First-principles data

Ca2Mg5Si8O22(OH)2 (C2/m, #12) / r2SCAN+D4 / atomic volume: 10.9 Å^3/atom [experiment: volume 11.04 Å³/atom (diffraction)]
A15 Mo3Al / DFT (PBEsol) / formation energy from the elements: -0.24 eV atom⁻¹
rock-salt EuS / DFT (PBE) / local spin moment on Eu: 6.72 μ_B
orthorhombic LuFeO3 (Pnma) / DFT (LDA) / lattice parameter a: 5.410 angstrom / length of lattice vector b: 7.145 angstrom / unit cell dimension c: 4.923 angstrom [experiment: a = 5.215, b = 5.554, c = 7.564 Å (orthorhombic perovskite, Pbnm setting, powder XRD, on the paper's own axes)]
rhombohedral CrBr3 / r2SCAN+rVV10 (remark: with HSE06's ε∞) / highest zone-centre mode frequency (LO/TO splitting included): 314 cm^-1
BaV6O11 (P63/mmc, #194) / revPBE+D3 / net magnetization: 0.56 μ_B/atom
β-RuP4 (P-1) / SCAN / theoretical VBM–CBM gap: 1.45 eV [experiment: band gap 0.64 eV (h, triclinic, powder, 400 to 550 K, thermal gap, twice the resistivity activation energy, resistivity vs temperature)]
hcp Ho (P63/mmc, #194) / B3LYP / lattice parameter a: 3.632 angstrom / unit cell dimension c: 5.676 angstrom [experiment: a = 3.578, c = 5.618 Å (α, hP2, 298 K)]